Computed values

MnFe2Ni9 in P-3m1; PBE; volume: 11.2 A^3/atom
calcium titanate in P4mm; PBEsol; volume: 11.6 A^3/atom; vs measured: CaTiO3 (Pnma): volume 11.17 Å³/atom (diffraction)
CaMn2B2O7 in R32; PBE+U; volume: 14.9 A^3/atom
Mn2SeSO8 in Amm2, (001)-plane biaxial strain: -1%; CHGNet 0.3.0 (machine-learned potential); volume: 13.1 A^3/atom
HfZn2Ge in P4/mmm; PBEsol; volume: 15.8 A^3/atom
cubic titanium carbide; PBEsol; volume: 9.9 A^3/atom; vs measured: volume 10.13 Å³/atom (diffraction)
silicon carbide in Iba2; PBEsol; volume: 9.9 A^3/atom; vs measured: SiC (R3m): volume 10.33 Å³/atom (diffraction)
indium monotelluride in C2/m, (001)-plane biaxial strain: +1.5%; PBE+D3(BJ); volume: 30.6 A^3/atom; vs measured: unstrained InTe (Fm-3m): volume 29.22 Å³/atom (diffraction)
SnSiGe2 in P3m1, (0001)-plane biaxial strain: +2%; PBE; volume: 26.7 A^3/atom
Zn2Sn3O8 in C2/m, under 3 GPa pressure; PBEsol; volume: 12.1 A^3/atom
Cs3TaO8 in I-42m; LDA; volume: 17.2 A^3/atom
CoNiAl2 in P4/mmm; LDA; volume: 11.2 A^3/atom
hexagonal lithium iodide, (0001)-plane biaxial strain: +1.2%; PET-OMat-S (machine-learned potential); volume: 33.9 A^3/atom; vs measured: unstrained LiI (Fm-3m): volume 27.00 Å³/atom (diffraction)
GeSiO4 in Cmmm, -2% strain applied along the [100] axis; LDA; volume: 8.3 A^3/atom
h-ScN in P63/mmc; r2SCAN; volume: 13.5 A^3/atom; vs measured: ScN (Fm-3m): volume 10.94 Å³/atom (diffraction)
Na4Br3Cl in Pm-3m, under 1 GPa pressure; PBEsol; volume: 24.2 A^3/atom